Calculated properties

Compound & Symmetry & Method & Result & expt. \\
\hline
Na3Bi & Fm-3m & r²SCAN & V/N 27.5 A^3/atom & - \\
MgCu$_2$HfO$_4$ & P$\bar{6}$m2 & PET-OMat-S (machine-learned potential) & lowest zone-center optical phonon frequency (negative if imaginary) 30.12 1/cm & - \\
C & R$\bar{3}$m & LDA & V/N 8.9 A^3/atom & C (Fd-3m): volume = 5.67 Å³/atom (313 K, diffraction) \\
HfMnZn & Ama2 & PBE & V/N 15.2 A^3/atom & - \\